Simulation summary

We ran DFT-PBEsol on YB6 in Pm-3m and found that its theoretical density is 3.770 g/cm^3, its average nearest-neighbor distance is 1.817 Å, its unit-cell edge length a is 4.076 Å and its avg. NN distance at the Y site (24 neighbors) is 2.994 Å. In experiments on YB6 (Pm-3m), the density is 3.72 g/cm³ (288 K) and a = 4.102 Å (CaB6 type, single crystal, X-ray diffraction).

When rock-salt SnSb in Fm-3m (-1% uniaxial strain along [111]) is calculated with DFT-PBE (remark: doubtful), the average transverse strain is 0.392 %.

When BiSbO4 in P2_1/c (-4.5% biaxial strain in the (001) plane) is calculated with SevenNet-l3i5+D3(BJ) (machine-learned potential), the atomic volume is 14.3 Å3/atom. In experiments on unstrained BiSbO4 (C2/c), the volume is 12.86 Å³/atom (293 K, diffraction).

When KNbO3 (potassium niobium oxide) in P4mm (-1.6% biaxial strain in the (001) plane) is calculated with HSE06@PBE, the calculated smallest valence-to-conduction band gap at the same k-point is 4.499 eV.

When a sheet of Ti2S3Se is calculated with DFT (LDA), the electron affinity χ is 6.08 eV.

We ran r2SCAN+D3(BJ) on LiOH in P4/nmm (-2.4% uniaxial strain along [110]) and found that its atomic volume is 8.2 Å3/atom. In the lab, unstrained LiOH (P4/nmm) shows a volume of 9.08 Å³/atom (diffraction).

When LiAuIn2Se4 (lithium gold indium selenide) in I-4 is calculated with DFT-PBEsol, the atomic volume is 26.3 Å3/atom.

When MgSn3 intermetallic in P6_3/mmc (on the lattice of ZnSn3) is calculated with DFT-r2SCAN (remark: doubtful: the k-mesh, or the interpolation on it, may be too coarse), the density of electronic states g(E) within roughly 0.2 eV on either side of the Fermi level is 0.499 states/eV per atom.

When InPOF5 in C2/m is calculated with DFT-PBE, the calculated smallest valence-to-conduction band gap at the same k-point is 3.018 eV.

We ran PET-MAD-S 1.6+D3(BJ) (machine-learned potential) on TaVO5 (tantalum vanadium oxide) in Pm and found that its atomic volume is 12.3 Å3/atom. Experiment gives TaVO5 (Pnma) a volume of 16.19 Å³/atom (diffraction).

We ran MACE-MPA-0 (machine-learned potential) on NiAu2CdZn4 in R-3m and found that its atomic volume is 15.6 Å3/atom.

We ran DFT-r2SCAN on CGeSi4 in Imm2 (remark: doubtful: it includes the strain energy of another functional's geometry) and found that its ΔEf is 0.27 eV atom⁻¹.

We ran PBE+D3(BJ) on AlCu intermetallic in Pmmn (+3.6% biaxial strain in the (010) plane) (remark: doubtful) and found that its energy relative to the unstrained structure is 14.86 meV/atom.

When LaCrGe3 in P63/mmc (+3% biaxial strain in the (11-20) plane, other dimensions held) is calculated with DFT-PBE, the density of electronic states g(E) within roughly 0.2 eV on either side of the Fermi level is 0.495 states/eV per atom, the spin polarisation in the vicinity of the Fermi level is -7.07 %, the maximum site-projected spin moment is 1.719 μB, the energy relative to the unstrained structure is 20.99 meV/atom and the direction-averaged in-plane stress σip (positive for tension) is 5.349 GPa. In experiments on unstrained LaCrGe3 (hexagonal BaNiO3-type, P63/mmc), the ordered moment is 1.22 μB (for Cr, neutron diffraction).

When HfSnTe2Se2 in C2 (-1.5% uniaxial strain along [100]) is calculated with DFT-r2SCAN, the harmonic mean of the directional hole effective masses is 0.657 m₀.

When Ga2PSb in P3m1 (on the lattice of In2PSb) is calculated with PET-OMAD-S (machine-learned potential), the bulk modulus K is 19 GPa.

When SrZrO3 (strontium zirconium oxide) in R3m is calculated with DFT-PBEsol, the electron effective mass m* is 0.66 m₀.

We ran SevenNet-0 (machine-learned potential) on Sn2HfZrO6 in R3m and found that its G_VRH is 38.19 GPa, its Young's modulus (Voigt–Reuss–Hill average) is 101.0 GPa, its C11 is 185.1 GPa, its C12 is 94.08 GPa, its C13 is 51.66 GPa and its C33 is 121.1 GPa.

We ran DFT-PBEsol on Mg3Cd in Pm-3m (+2.4% uniaxial strain along [001]) and found that its calculated bandgap energy is 0.00 eV.

When MnCuCd2 intermetallic in P4/mmm (+2.4% biaxial strain in the (001) plane, other dimensions held) is calculated with DFT (LDA), the total magnetic moment per atom is 0.99 Bohr magnetons per atom.

We ran DFT-PBEsol on ZrTi3Si2Ge2 in Pm (-1% biaxial strain in the (001) plane) and found that its density of electronic states g(E) within roughly 0.2 eV on either side of the Fermi level is 0.373 states/eV per atom, its energy relative to the unstrained structure is 2.905 meV/atom and its direction-averaged in-plane stress σip (positive for tension) is -2.588 GPa.

When ScGaN2 (scandium gallium nitride) in R-3m is calculated with DFT-PBE, the calculated bandgap energy is 1.44 eV.

We ran DFT (LDA) on Na2PtO2 (sodium platinum oxide) in Immm (-1.2% biaxial strain in the (001) plane) and found that its atomic volume is 12.7 Å3/atom. Experimentally, unstrained Na2PtO2 (Immm) has a volume of 13.71 Å³/atom (diffraction).

When an atomically thin sheet of CdSn3O4 (cadmium tin oxide) (-2% uniaxial strain in its plane, at right angles to a shortest lattice vector) is calculated with HSE06@PBE (remark: doubtful), the electron affinity χ is 2.57 eV.

When PbSnMoO6 in P312 is calculated with SevenNet-0 (machine-learned potential), the C44 is 26.09 GPa, the Poisson's ratio (Hill) is 0.337, the polycrystalline longitudinal sound velocity is 4.264 km/s, the transverse acoustic velocity vT in polycrystalline form is 2.113 km/s and the Debye temperature (elastic) is 285.4 K.

We ran DFT (LDA) on MoVS4 (molybdenum vanadium sulfide) in P-6m2 (+1% biaxial strain in the (0001) plane) and found that its density of electronic states g(E) within roughly 0.2 eV on either side of the Fermi level is 0.513 states/eV per atom, its spin polarisation in the vicinity of the Fermi level is -9.83 %, its maximum site-projected spin moment is 0.146 μB, its energy relative to the unstrained structure is 3.194 meV/atom and its direction-averaged in-plane stress σip (positive for tension) is 2.922 GPa.

When NbIr3 in Pm-3m is calculated with optB88-vdW, the density of electronic states g(E) within roughly 0.2 eV on either side of the Fermi level is 0.415 states/eV per atom, the Fermi velocity averaged over the Fermi surface is 5.920 10⁵ m/s, the G_VRH is 196.6 GPa, the Young's modulus (Voigt–Reuss–Hill average) is 487.8 GPa, the C11 is 513.8 GPa and the C12 is 213.5 GPa.

We ran DFT-PBEsol on RuCoPtIr intermetallic in P4mm and found that its theoretical density is 17.13 g/cm^3, its average nearest-neighbor distance is 2.591 Å, its unit-cell edge length a is 2.680 Å, its c is 7.385 Å and its avg. NN distance at the Ir site (12 neighbors) is 2.698 Å.

When SnGe in P63mc (+2.4% biaxial strain in the (11-20) plane) is calculated with DFT (LDA), the energy relative to the unstrained structure is 12.41 meV/atom and the direction-averaged in-plane stress σip (positive for tension) is 2.753 GPa.

When YSc2InN4 in R3m is calculated with MACE-MPA-0+D3(BJ) (machine-learned potential) (remark: without LO-TO splitting), the top zone-centre optical mode is 593 1/cm.

We ran DFT-PBE on Sr3Bi2O8 (strontium bismuth oxide) in R-3m (remark: doubtful: it includes the strain energy of another functional's geometry) and found that its ΔEf is -1.73 eV atom⁻¹.

When Rb2GeSe3 in C2/m (+3% biaxial strain in the (001) plane, other dimensions held) is calculated with DFT-PBEsol, the electron effective mass m* is 1.01 m₀.